Simulation summary

rVV10 run on MgSnSe₂ (magnesium tin selenide) (space group P4/nmm, #129) finished: calculated energy band gap = 0.22 eV
r2SCAN run on SrCaRu2O6 (space group Imm2), -0.75% uniaxial strain along [100] finished: calculated energy band gap = 0.00 eV
GW (G0W0 from PBEsol) run on cubic germanium(II) telluride finished: calculated energy band gap = 0.15 eV [experiment: GeTe (amorphous): optical gap = 0.7 eV (298 K, Tauc extrapolation, optical absorption)]
HSE06@PBE run on CdCl2 (space group R-3m), +4.5% shear strain between [1-100] and [0001] finished: calculated energy band gap = 4.70 eV [experiment: unstrained CdCl2 (R-3m): band gap = 6.4 eV (single crystal, near-normal-incidence reflectance)]
PBEsol run on Tl2SnCl6 (space group Fm-3m) finished: calculated energy band gap = 2.29 eV
PBE run on Fe-Pt-Ni compound Fe₄PtNi₃ (space group Cmmm, #65), +1% axial strain in the [010] direction finished: calculated energy band gap = 0.00 eV
PBEsol0 run on AgGaSSe (space group Cc, #9) finished: calculated energy band gap = 2.34 eV [experiment: AgGaSSe (alloy, I-42d): band gap = 2.33 eV (nanostructure, UV-vis absorption edge extrapolation)]
PBE run on ScAsSe₂Te (space group R3m, #160), fixed ScSbSe₂Te cell finished: calculated energy band gap = 0.32 eV
r2SCAN+D3(BJ) run on TaNbW₂S₈ (tantalum niobium tungsten sulfide) (space group P1, #1) finished: calculated energy band gap = 0.00 eV
LDA run on PdNiSi2 (space group P4mm) finished: calculated energy band gap = 0.00 eV
HSE06@PBE run on Mg₂Cd₂CaZnSe₆ (space group Cm, #8) finished: calculated energy band gap = 2.36 eV
PBEsol run on wurtzite indium monophosphide finished: calculated energy band gap = 0.64 eV [experiment: InP (P63mc): band gap = 1.42 eV (nanostructure, 300 K, photoluminescence)]
PBEsol0 run on rhombohedral barium metatitanate, under biaxial strain of +1.5% in the (0001) plane finished: calculated energy band gap = 4.59 eV [experiment: BaTiO3 (perovskite): band gap = 3.2 eV (approximate, undoped)]
HSEsol run on BST 50/50 (space group P4/mmm, #123), 1.5 GPa finished: calculated energy band gap = 3.13 eV [experiment: Ba0.5Sr0.5TiO3 (alloy, Pm-3m): optical gap = 3.2 eV (film, spin-coated at 8000 rpm on Si, annealed at 850 C, Tauc plot from reflectance)]
PBE0@PBE run on Hf₃ZrO₈ (hafnium zirconium oxide) (space group P4̄m2, #115), under biaxial strain of -0.8% in the (100) plane finished: calculated energy band gap = 6.99 eV
revPBE run on HfWO₄ (hafnium tungsten oxide) (space group P4/mmm, #123), -0.75% axial strain in the [001] direction finished: calculated energy band gap = 0.00 eV
HSE06@PBE run on GeAs₂CSe₅ (space group P3m1, #156) (remark: doubtful: the step to a band edge, which was taken from another method's bands, may not hold here) finished: calculated energy band gap = 0.35 eV
HSE06@PBE run on MoSTe, sheet, both in-plane lattice constants changed by -2% finished: calculated energy band gap = 1.73 eV
HSE06 run on BaSrW₂O₈ (barium strontium tungsten oxide) (space group I4̄, #82), under biaxial strain of +2.25% in the (001) plane finished: calculated energy band gap = 5.91 eV
GW (G0W0 from PBEsol) run on tin(IV) oxide (space group P3₂21, #154) finished: calculated energy band gap = 3.39 eV [experiment: SnO2 (rutile, P42/mnm): band gap = 3.6 eV (single crystal)]
PBE run on K₂NaAsCl₆ (space group Fm3̄m, #225) finished: calculated energy band gap = 3.02 eV
r2SCAN+rVV10 run on GdCoNi4 (space group Cmmm) finished: calculated energy band gap = 0.00 eV
HSE06@PBE run on Mg2AsI (space group R3m) finished: calculated energy band gap = 1.52 eV
GW (G0W0 from PBE) run on In₂AlP₂As (space group P3m1, #156), 0.5 GPa finished: calculated energy band gap = 1.43 eV